Computed values

cubic perovskite ZrPbO3 / PBEsol / V/N: 14.2 Å³/atom [lab value: ZrPbO3 (Pbam): volume = 14.25 Å³/atom (300 K, diffraction)]
B2 RuAl [Pm-3m], -2.4% uniaxial strain along [110] / PBEsol / V/N: 13.2 Å³/atom [lab value: unstrained RuAl (Pm-3m): volume = 13.39 Å³/atom (diffraction)]
ordered ScGa0.5Al0.5O3 [Cm], uniaxial strain ε = -1% along [010] / HSE06 (remark: doubtful: the k-points may have missed a band edge, or a crossing of bands) / calculated bandgap energy: 4.66 eV
SrSe [Fm-3m], +2.4% shear strain between [001] and [110] / PET-OMat-S (machine-learned potential) / energy difference ΔE with respect to the unstrained lattice: 1.190 meV/atom / σ_shear: 0.503 GPa
ordered W0.5Mo0.5Te2, sheet, strained -1.5% along both in-plane axes / PBE / WF: 4.20 eV
PbSi3Ge4 [Pmm2] / PET-OMAD-S (machine-learned potential) / V/N: 23.4 Å³/atom
Si2CO6 [C222] / PBE / V/N: 11.8 Å³/atom
AlLuGa2O6 [R3] / PBEsol / directionally averaged hole effective mass (harmonic mean): 2.342 m_e
CaF2-type CoSi2, under biaxial strain of -0.5% in the (111) plane / LDA / average DOS within approximately ±0.2 eV of the Fermi level: 0.338 states/eV per atom / mean magnitude of the group velocity on the Fermi surface: 7.593 10⁵ m/s / energy difference ΔE with respect to the unstrained lattice: 0.738 meV/atom / mean biaxial stress (tension positive): -1.953 GPa
KNa2PS4 [I-42m] / PBE / mass density: 1.966 g/cm3 / mean nearest-neighbour (NN) spacing: 2.411 angstrom / lattice parameter a: 7.081 angstrom / lattice parameter c: 8.232 angstrom / ⟨d⟩ from the Na site to its 4 NNs: 2.776 angstrom
SnSe, sheet / LDA (remark: doubtful) / VBM depth below vacuum: 6.34 eV
wurtzite AlN [P63mc], -0.5% biaxial strain in the (0001) plane / LDA / V/N: 10.1 Å³/atom [lab value: unstrained AlN (P63mc): volume = 10.43 Å³/atom (diffraction)]
IrCoMn [Imma] / r2SCAN (remark: not the ground state) / calculated bandgap energy: 0.00 eV
Sb [P6/mmm] / r2SCAN / bulk modulus B: 61 GPa [lab value: Sb (trigonal, R-3m): bulk modulus = 40.4 GPa (single crystal, 295 K, Reuss value from single-crystal elastic constants)]
Cu3Pt [Pm-3m], using the PtNi3 cell parameters / MACE-MPA-0 (machine-learned potential) / bulk modulus B: 217 GPa
face-centered cubic Zn / PBEsol / V/N: 14.2 Å³/atom [lab value: Zn (P63/mmc): volume = 15.21 Å³/atom (diffraction)]
SnSi3Ge4 [Pmm2], +2% biaxial strain in the (001) plane, other dimensions held / PBE / mean nearest-neighbour (NN) spacing: 2.489 angstrom / smallest first-neighbour distance of tin: 2.640 angstrom / longest Sn bond length in the first coordination shell: 2.678 angstrom
AlP [P-6m2] / r2SCAN+rVV10 (remark: doubtful: it relaxed to a cell whose proportions differ from the given one's by over 8%) / bulk modulus B: 51 GPa [lab value: AlP (F-43m): bulk modulus = 95 GPa]
LaAgV2O6 [P4/mmm], at 2 GPa / PBE (remark: doubtful) / degree of spin polarisation around EF: 78.56 %
TiRbSSe [Pmm2], using the KTiSSe cell parameters / PBEsol / total magnetic moment per atom: 0.25 Bohr magnetons per atom
ordered Ge0.25Si0.75O2 [P3] / PBE0@PBE / calculated min. direct gap: 7.465 eV
Zr2As3Se [P4mm] / PBEsol (remark: doubtful: it includes the strain energy of another functional's geometry) / formation energy per atom: -1.02 eV atom⁻¹
Fe2In2CSe [P4mm], +1.6% (001) biaxial strain, out-of-plane dimension fixed / LDA / average DOS within approximately ±0.2 eV of the Fermi level: 0.527 states/eV per atom
Al8CuCoRh2Ru4 [Cmmm] / WC (remark: doubtful: it includes the strain energy of another functional's geometry) / formation energy per atom: -0.73 eV atom⁻¹